First-principles data

Compound & Space group & System & observed & Functional & Remark & Result \\
\hline
Hf-Zn-Ga compound Hf$_{3}$Zn$_{2}$Ga & P4/mmm, tetragonal & - & - & r2SCAN & - & intrinsic resistivity at 300 K 33 micro-ohm cm \\
Hf$_{4}$Ta$_{4}$Se$_{3}$S & I4mm, tetragonal & - & - & optB88-vdW & doubtful: it includes the strain energy of another functional's geometry & E$_{form}$ -0.8 eV/atom \\
Bi$_{2}$Se$_{5}$ (bismuth selenide) & Fdd2, orthorhombic & - & - & PET-OMat-S+D3(BJ) (machine-learned potential) & - & V/N 33 Å³ per atom \\
δ-AuSn & P63/mmc & +1% uniaxial strain along [0001] & - & rev-vdW-DF2 & - & softest optical mode frequency at q = 0 (negative if unstable) 48.77 1/cm \\
hcp Al & P6$_{3}$/mmc, hexagonal & -0.8% uniaxial strain along [0001] & - & vdW-DF3-opt1 & - & softest optical mode frequency at q = 0 (negative if unstable) 138.5 1/cm \\
Ca-Zn-In compound CaZnIn$_{5}$ & P4/mmm, tetragonal & - & - & r2SCAN & - & intrinsic resistivity at 300 K 15 micro-ohm cm \\
Ga$_{3}$AlPAs$_{3}$ & Pmm2, orthorhombic & +1% biaxial strain in the (001) plane & - & r²SCAN+D4 & - & softest optical mode frequency at q = 0 (negative if unstable) 78.14 1/cm; relative permittivity ε$_{r}$ (electronic contribution, averaged over directions) 10.10; n$_{avg}$ (long-wavelength limit, mean over directions) 3.178 \\
RbAsH$_{2}$ & Imm2, orthorhombic & - & - & r2SCAN & without LO-TO splitting & highest-frequency Γ mode without LO–TO splitting 2137 1/cm \\
PbSO & P2$_{1}$2$_{1}$2, orthorhombic & - & - & rev-vdW-DF2 & - & calculated bandgap 0.0 eV \\
CaNiSn & P4/nmm & - & - & r²SCAN+rVV10 & - & V/N 22 Å³ per atom \\
MgAg$_{2}$SiTe$_{4}$ & I$\bar{4}$2m, tetragonal & - & - & HSE06 & - & V/N 31 Å³ per atom \\
In$_{3}$PAs$_{2}$ & Cmc2$_{1}$, orthorhombic & - & - & r²SCAN+SOC & - & V/N 28 Å³ per atom \\
Rb3TeO3F3 & R3 & - & - & SevenNet-l3i5 (machine-learned potential) & - & c$_{44}$ 15.77 GPa; ν$_{VRH}$ 0.328; polycrystalline longitudinal elastic wave velocity v$_{l}$ 3.348 km/s; polycrystalline transverse sound velocity 1.696 km/s; Θ$_{D}$ (elastic) 208.4 K \\
Ti-Ag compound TiAg & P4/mmm, tetragonal & - & volume = 17.17 Å³/atom (diffraction) & PET-OMAD-S (machine-learned potential) & - & V/N 16 Å³ per atom \\
ZrSiSe & P4/nmm, tetragonal & - & - & PBEsol & - & Voigt–Reuss–Hill shear modulus 71.54 GPa; Young's modulus (Voigt–Reuss–Hill average) 175.8 GPa; c$_{11}$ 231.1 GPa; c$_{12}$ 77.58 GPa; c$_{13}$ 81.39 GPa; c$_{33}$ 105.4 GPa \\
K$_{3}$RbPd$_{2}$O$_{4}$ (potassium rubidium palladium oxide) & Cm, monoclinic & - & - & SevenNet-l3i5+D3(BJ) (machine-learned potential) & - & V/N 17 Å³ per atom \\